Calculated properties

PBEsol run on ZnCdNi4O8 (F-43m), spins ferromagnetic finished: density of electronic states g(E) within roughly 0.4 eV on either side of the Fermi level = 0.548 states/eV per atom, spin polarisation in the vicinity of the Fermi level = 71.52 %, maximum local spin moment = 0.724 μB
r2SCAN run on Sr3LaMn2O8 (Amm2) finished: net magnetization = 0.50 μB per atom
PBEsol run on PbGeTi2O6 (P4/mmm) finished: hole effective mass (harmonic mean over directions) = 0.418 m0
PBE run on MgGeAs2 (Pna21) finished: calculated band gap = 0.85 eV
PBEsol run on CsLaAsCl (R3m) finished: volume per atom = 34.7 Å³/atom
PBE run on SrAl2TiO6 (I-42m) finished: cell parameter a = 5.258 Å, cell parameter along the c axis = 7.337 Å, ρ_calc = 4.673 g/cm³, mean nearest-neighbour distance = 1.971 Å
SCAN run on ZrWMo2N4 (P-3m1) (remark: doubtful: the k-mesh, or the interpolation on it, may be too coarse) finished: density of electronic states g(E) within roughly 0.2 eV on either side of the Fermi level = 0.369 states/eV per atom
HSE06 run on MnSnSe3 (R3), -1% uniaxial strain along [0001] finished: maximum local spin moment = 4.376 μB
rigid-ion Morse (force field) run on MgZn5O6 (Cm), uniaxial [100] strain of -3% finished: strain energy = 3.020 meV per atom, σ (uniaxial, tension positive) = -2.569 GPa
WC run on PtNi (R-3m) finished: density of electronic states g(E) within roughly 0.2 eV on either side of the Fermi level = 1.428 states/eV per atom, average electron speed at the Fermi level = 3.443 10⁵ m/s, spin polarisation in the vicinity of the Fermi level = -63.85 %, maximum local spin moment = 0.799 μB [measured: Ni0.5Pt0.5 (alloy, Fm-3m): ordered moment 0.28 μB (for Ni, magnetic diffuse neutron scattering)]
PET-MAD-S 1.6 (machine-learned potential) run on CdHgZn2S4 (Cm), -3% biaxial strain parallel to (100), zero out-of-plane strain finished: strain energy = 18.49 meV per atom, direction-averaged in-plane stress σip (positive for tension) = -4.641 GPa
PET-OMat-S (machine-learned potential) run on Ag3Ni3Sn2 (R3m) finished: volume per atom = 16.1 Å³/atom
PBE run on CaCu5-type YNi5, (0001)-plane biaxial strain: +2% finished: calculated band gap = 0.00 eV [measured: unstrained YNi5 (Haucke compound, P6/mmm): band gap 0 eV (a metal, no gap)]
r2SCAN run on CoNi6Cu (P4/mmm) (remark: doubtful: it includes the strain energy of another functional's geometry) finished: heat of formation = 0.01 eV atom⁻¹
PBE run on Na2Li3F5 (I4/mmm), (001)-plane biaxial strain: +1.5% finished: electron effective mass = 0.75 m0
MACE-MPA-0 (machine-learned potential) run on PbSiC2 (P3m1) finished: B0 = 159 GPa